DFT results

LDA run on Sc₂NiPd (Fm3̄m) finished: density of states within about 0.4 eV of the Fermi level = 0.697 states/eV per atom, energy of mixing from ScNi and ScPd in the Pm-3m structure = 20.35 meV/atom
HSE06@PBE run on famatinite-type InGa₃N₄ finished: calculated band gap = 2.1 eV [observed: In0.25Ga0.75N (alloy, wurtzite, P63mc): band gap 2.71 eV (film, spectroscopic ellipsometry)]
GGA-PBEsol run on InBN₂ (P4̄m2), -2% biaxial strain in the (001) plane finished: strain normal to the (001) plane = 1.416 %
RPBE run on Ga₂AlNP₂ (Imm2) finished: electron effective mass = 0.13 m_e
GFN1-xTB (tight binding) run on B₂NP (P4̄m2), -0.5% uniaxial strain along [001] finished: volume = 9 Å³/atom
GGA-PBEsol run on Sr₃Ga₃Si₂GeH₃ (R3) finished: formation energy = -0.5 eV/atom
GGA-PBEsol run on wurtzite BP, -3.6% biaxial strain in the (11-20) plane, other dimensions held finished: mean distance to the nearest neighbour = 1.896 Å, shortest distance from B to its first shell of neighbours = 1.896 Å, longest distance from B to its first shell of neighbours = 1.918 Å
MACE-MPA-0 (machine-learned potential) run on hexagonal WC (P-6m2), +2.4% uniaxial strain along [0001], other dimensions held finished: energy relative to the unstrained cell = 17.17 meV/atom, uniaxial stress, positive in tension = 22.25 GPa